DFT results

tetragonal K5PS (P4/mmm) was studied in BEEF-vdW, where its V/N equals 34 Å³/atom.
rhombohedral Ti3S3Se2Te (R3) (under uniaxial strain of +3.6% in the [0001] direction) was studied in LDA, where its V/N equals 20 Å³/atom.
Within OFR2, monoclinic ordered SrMgPtSi1.5Ge0.5 (C2) is found to have a V/N of 19 Å³/atom.
3C-aluminium nitride (under biaxial strain of -1% in the (001) plane) was studied in r2SCAN, where its V/N equals 10 Å³/atom. In experiments on unstrained AlN (P63mc), the volume is 10.43 Å³/atom (diffraction).
cubic YRhPtZn (F-43m) was studied in OFR2, where its V/N equals 17 Å³/atom.
Within r2SCAN, Y2ZrAs3 (I4/mmm) is found to have a V/N of 23 Å³/atom.
monoclinic Rb2YScSe4 (P2/m) (under uniaxial strain of +2.4% in the [001] direction) was studied in r2SCAN, where its V/N equals 30 Å³/atom.
hexagonal MoCu2 (P6/mmm) was studied in BEEF-vdW, where its V/N equals 13 Å³/atom.